RbInMo2O8 (P-3) by r2SCAN => electronic permittivity by r2SCAN 3.06
TiHf2GeO8 (I-4) by r2SCAN => electronic permittivity by r2SCAN 4.86
CuRbSe (Cmcm) by r2SCAN => electronic permittivity by r2SCAN 4.24
chalcopyrite MgSiP2 by r2SCAN => electronic permittivity by r2SCAN 7.72; vs experiment: electronic permittivity = 7.622 (single crystal, along c, ellipsometry)
Cr3Tl2RbO12 (C2/m) by r2SCAN => electronic permittivity by r2SCAN 3.81
NaCdS3C3N3 (P63/m) by r2SCAN => electronic permittivity by r2SCAN 2.57
LaAcF6 (P-6m2) by r2SCAN => electronic permittivity by r2SCAN 2.68
AlAuTe2 (I-42d) by r2SCAN => electronic permittivity by r2SCAN 10.47
AlMg2LiTe4 (I-4) by r2SCAN => electronic permittivity by r2SCAN 5.28
LiSb3O8 (P21/c) by r2SCAN => electronic permittivity by r2SCAN 3.97
ZnNaP (P4/nmm) by r2SCAN => electronic permittivity by r2SCAN 7.83
MgKSb (P4/nmm) by r2SCAN => electronic permittivity by r2SCAN 6.56
SnBa2BrF5 (P4mm) by r2SCAN => electronic permittivity by r2SCAN 3.01
rhombohedral BiI3 by r2SCAN => electronic permittivity by r2SCAN 5.81; vs experiment: electronic permittivity = 7.1 (in the basal plane)
Tl2SrHfS4 (C2/c) by r2SCAN => electronic permittivity by r2SCAN 7.04
Al2Cs2As2O7 (Imm2) by r2SCAN => electronic permittivity by r2SCAN 2.79
CaSrSi (Pnma) by r2SCAN => electronic permittivity by r2SCAN 12.18
PbHfO3 (R3c) by r2SCAN => electronic permittivity by r2SCAN 5.42
PaScBa2O6 (I4/m) by r2SCAN => electronic permittivity by r2SCAN 4.32
Ga2MgGe2O8 (P21/c) by r2SCAN => electronic permittivity by r2SCAN 3.04
cubic SrF2 (Fm-3m) by r2SCAN => electronic permittivity by r2SCAN 2.16; vs experiment: electronic permittivity = 2.07 (fluorite, 80 K)
Sillén X1 phase BiBaO2Br by r2SCAN => electronic permittivity by r2SCAN 4.15
Ag2BaSiSe4 (I222) by r2SCAN => electronic permittivity by r2SCAN 6.61
layered perovskite ZnK2F4 by r2SCAN => electronic permittivity by r2SCAN 2.10
Sr3SbI3 (Pm-3m) by r2SCAN => electronic permittivity by r2SCAN 4.90
LuAgSe2 (R3m) by r2SCAN => electronic permittivity by r2SCAN 7.18
Al3PS3 (Pm) by r2SCAN => electronic permittivity by r2SCAN 5.25
MgKP (P4/nmm) by r2SCAN => electronic permittivity by r2SCAN 5.34
InLiS2 (P-4m2) by r2SCAN => electronic permittivity by r2SCAN 4.72
Cd2BaP2 (P-3m1) by r2SCAN => electronic permittivity by r2SCAN 10.15
SrSbS2Cl (Pnma) by r2SCAN => electronic permittivity by r2SCAN 5.75
InCd2LiTe4 (I-42m) by r2SCAN => electronic permittivity by r2SCAN 6.92